Computed values

When the (10-10) surface of Ba5Ga2Al3Sn (space group P-6m2) (2 Ba termination above 2 Al) is calculated with r2SCAN meta-GGA, the work function φ is 2.5 eV.

We ran r2SCAN+rVV10 on the (001) surface of YAlC (space group Cmcm) (YAlC termination above YAlC) and found that its work function φ is 3.6 eV.

We ran r2SCAN meta-GGA on the (01-11) surface of Pt2Ga3 (space group P-3m1) (ending in Ga over Pt) and found that its work function φ is 4.5 eV.

When the (111) surface of Ir3Si7 (space group Im-3m) (a half layer of Si termination above Ir3Si3) is calculated with r2SCAN meta-GGA, the work function φ is 4.7 eV.

We ran r2SCAN meta-GGA on the (01-12) surface of Chevrel-phase YbMo6S8 (S termination above a half layer of S and Mo) and found that its work function φ is 5.2 eV.

When the (100) surface of L12 TiPt3 (space group Pm-3m) (ending in half a plane of Pt over TiPt) is calculated with r2SCAN meta-GGA, the work function φ is 4.9 eV. Experimentally, TiPt3 (Pm-3m) has a work function of 5.02 eV (single crystal, (111) face, ultraviolet photoelectron spectroscopy).

We ran r2SCAN+rVV10 on the (103) surface of TbZrSb (space group I4/mmm) (ending in Zr over Sb) and found that its work function φ is 3.7 eV.

When the (0001) surface of Rh6Sn4B (space group P63/mmc) (3 Rh termination above Sn) is calculated with r2SCAN meta-GGA, the work function φ is 5.0 eV.